First-principles data

compound  symmetry  system  method  remark  result  measured
orthorhombic Ga$_{3}$AlP$_{2}$As$_{2}$  Cmm2, #35  -  PBEsol  -  mean atomic volume 21.4 A^3/atom  -
Ti3VNiZn  Imm2  -  HSEsol  doubtful: it relaxed to a cell whose proportions differ from the given one's by over 8%  mean atomic volume 14.3 A^3/atom  -
orthorhombic HfPd$_{2}$  Immm, #71  in the TaPd$_{2}$ lattice  PBEsol  without LO-TO splitting  highest-frequency Γ mode without LO–TO splitting 204 cm-1  -
La3Sn  Pm-3m  -  LDA  doubtful  average v$_{F}$ 3.501 10⁵ m/s  -
triclinic ordered Hf$_{0.75}$Zr$_{0.25}$O$_{2}$  P1, #1  -  r2SCAN  -  hole effective mass m$_{h}$* harmonically averaged over directions 1.922 m₀; frequency of the highest optical mode at Γ in the computed cell 737.4 cm-1; mixing enthalpy with respect to Pca21 HfO$_{2}$ and Pca21 ZrO$_{2}$ 0.214 meV atom⁻¹  -
rhombohedral TaMo$_{6}$  R$\bar{3}$m, #166  -1% biaxial strain parallel to (0001)  EAM (force field)  -  strain energy 4.207 meV atom⁻¹; ⟨σ$_{∥}$⟩ (tension positive) -4.255 GPa  -
rhombohedral SrCdSn$_{2}$O$_{6}$  R3, #146  -  PBEsol  -  electron band mass 0.22 m₀  -
tetragonal TiCoAl$_{5}$  P4/mmm, #123  -  HISS  without LO-TO splitting  highest-frequency Γ mode without LO–TO splitting 395 cm-1  -
tetragonal Mg$_{2}$CuAu$_{4}$  I4/mmm, #139  -  TM  -  ΔE$_{f}$ -0.23 eV/atom  -
cubic Sr$_{2}$AlVO$_{6}$  Fm$\bar{3}$m, #225  in the Sr$_{2}$AlTaO$_{6}$ lattice  LDA (VWN)  -  calculated direct gap E$_{g}$,dir 1.263 eV  -
orthorhombic Ni$_{2}$Ge  Pmmn, #59  -  r2SCAN  -  mean atomic volume 11.7 A^3/atom  -
NiAs-type AlAs  P6$_{3}$/mmc, #194  ε$_{biax}$ = +2.4% in the (0001) plane, all other strains zero  r2SCAN  -  electronic density of states near the Fermi level (within about 0.2 eV) 0.137 states/eV per atom; strain energy 13.33 meV atom⁻¹; ⟨σ$_{∥}$⟩ (tension positive) 4.736 GPa  -
YVSe4  I41/a  -  PET-OMAD-S (machine-learned potential)  -  mean atomic volume 24.1 A^3/atom  -
Ti4NbC4  I4/m  -  PBEsol  -  bulk modulus B 228 GPa  -
hexagonal BaAgSn  P$\bar{6}$m2, #187  -  WC  -  average v$_{F}$ 5.526 10⁵ m/s  -
rhombohedral K$_{3}$AuS$_{2}$  R$\bar{3}$c, #167  -  SOGGA11  -  electron band mass 0.60 m₀  -
monoclinic PdZn  C2/m, #12  -  r2SCAN  -  mean atomic volume 14.1 A^3/atom  PdZn (P4/mmm): volume 14.06 Å³/atom (diffraction)
BaSrMgB2S6  Cm  +2% biaxial strain in the (100) plane, other dimensions held  HSE06  -  calculated band gap 2.67 eV  -
trigonal Sc$_{2}$InGaN$_{4}$  P3m1, #156  -  evGW0@r2SCAN  -  calculated direct gap E$_{g}$,dir 2.539 eV  -
monoclinic SrMg$_{3}$SnN$_{4}$  Cm, #8  ε$_{biax}$ = +2.25% in the (001) plane, all other strains zero  HSE06  -  calculated band gap 1.99 eV  -
orthorhombic Nb$_{3}$MoRu$_{2}$  Cmmm, #65  -1.5% biaxial strain parallel to (001)  LAK  -  electronic density of states near the Fermi level (within about 0.2 eV) 0.636 states/eV per atom  -
orthorhombic VZn$_{3}$  Cmcm, #63  -  HSEsol  -  magnetization M 0.36 μB/atom  -
rock-salt AlN  -  -1% biaxial strain parallel to (110)  SG4  -  mean atomic volume 8.1 A^3/atom  unstrained AlN (P63mc): volume 10.43 Å³/atom (diffraction)
rhombohedral CdIn$_{4}$P$_{4}$Se  R3m, #160  [1$\bar{1}$00]–[11$\bar{2}$0] shear strain: +2.4%  r2SCAN  -  calculated direct gap E$_{g}$,dir 0.788 eV  -
orthorhombic Ga$_{2}$AlAs$_{3}$  C222$_{1}$, #20  -  PBEsol  doubtful  static k value 14.2  -
cubic AuNiIn  F$\bar{4}$3m, #216  in the AuAgIn lattice  PET-OMat-S (machine-learned potential)  without LO-TO splitting  highest-frequency Γ mode without LO–TO splitting 108 cm-1  -
rhombohedral CdSn$_{2}$As$_{2}$  R$\bar{3}$m, #166  [11$\bar{2}$0]–[1$\bar{1}$00] shear strain: +3%  SevenNet-0 (machine-learned potential)  -  strain energy 0.996 meV atom⁻¹; τ 0.455 GPa  -
hexagonal NbCuZn  P$\bar{6}$m2, #187  -  PBEsol  -  electronic density of states near the Fermi level (within about 0.2 eV) 0.631 states/eV per atom; average v$_{F}$ 3.365 10⁵ m/s; Voigt–Reuss–Hill shear modulus 72.03 GPa; E$_{VRH}$ 188.2 GPa; single-crystal elastic constant C11 290.9 GPa; single-crystal elastic constant C12 104.1 GPa  -
monoclinic Cs$_{4}$H$_{4}$TeS$_{3}$  Cm, #8  -  PBEsol  -  Voigt–Reuss–Hill shear modulus 7.46 GPa; E$_{VRH}$ 19.18 GPa; Poisson's ratio (Voigt–Reuss–Hill average) 0.285; v$_{L}$ (polycrystal) 2.550 km s⁻¹; shear sound speed (polycrystalline) 1.397 km s⁻¹  -
monoclinic Zn$_{3}$HgS$_{2}$Se$_{2}$  C2, #5  -  HSE06  -  calculated band gap 1.94 eV  -
monoclinic MoTlOCl$_{4}$  C2, #5  -0.75% biaxial strain parallel to (100)  r2SCAN+rVV10  without LO-TO splitting  highest-frequency Γ mode without LO–TO splitting 875 cm-1  -
CaLaTeSe  R3m  -  LDA  -  ΔE$_{f}$ -1.83 eV/atom  -